With TPSS, we obtain for Mg₂Si₃ (No. 58) a volume of 19.3 Å³/atom.
Calculations on CeHg (No. 221) with PET-OMat-S (machine-learned potential) yield a volume of 30.3 Å³/atom. Experimentally, it has a volume of 27.61 Å³/atom (diffraction).
With AM05, we obtain for Mo₃Ru (No. 10) a density of states within about 0.2 eV of the Fermi level of 1.002 states/eV per atom and a mean Fermi velocity of 4.198 10⁵ m/s.
With r2SCAN meta-GGA, we obtain for Cd₄Ge₃SiSr₄ (No. 107) a calculated band gap of 0.00 eV.
With DFT (PBEsol), we obtain for GeNaSb (No. 186) (biaxially strained by +2% in the (0001) plane) (remark: without LO-TO splitting) a highest zone-center phonon of 209 cm-1.
Calculations on Se₃TeW₂ (No. 156) ((0001) biaxial strain, ε∥ = +3%, ε⊥ = 0) with rVV10 (remark: without LO-TO splitting) yield a highest zone-center phonon of 271 cm-1.
Calculations on Cu₄RhTa (No. 216) with r2SCAN meta-GGA (remark: doubtful: two programs disagree under PBEsol) yield a Drude plasma energy (mean over directions) of 2.357 eV.
With DFT (PBEsol), we obtain for BaRb₂Sb₂Sr (No. 115) (remark: without LO-TO splitting) a highest zone-center phonon of 109 cm-1.
With MACE-MPA-0 (machine-learned potential), we obtain for SiSn (R-3m) (+0.5% uniaxial strain along [0001]) an energy relative to the unstrained cell of 0.176 meV/atom and a uniaxial stress, positive in tension of 0.415 GPa.
With PET-OMAD-S (machine-learned potential), we obtain for Pt2Mo-type VNi2 (Immm) a lowest optical phonon at the zone centre (negative if imaginary) of 186.8 cm⁻¹.
With HSE12s, we obtain for CaSe₃ (No. 63) a volume of 27.4 Å³/atom.
Calculations on Hg₃SSe₂ (No. 156) with DFT-LDA yield a formation energy of -0.20 eV/atom.
With TPSS, we obtain for Br₂IIn (No. 194) a calculated band gap of 1.21 eV.
Calculations on C₂Ca-III with DFT (PBEsol) (remark: without LO-TO splitting) yield a highest zone-center phonon of 1886 cm-1. As measured, C2Ca (I4/mmm) has a highest zone-centre phonon of 1858 cm⁻¹ (Raman).
Calculations on SiGe4C (P3m1) (at 3 GPa) with DFT (PBEsol) yield a volume of 18.1 Å³/atom.
With rev-vdW-DF2, we obtain for K4IBrCl2F4 (Amm2) (-4.5% biaxial strain in the (001) plane) a volume of 23.3 Å³/atom.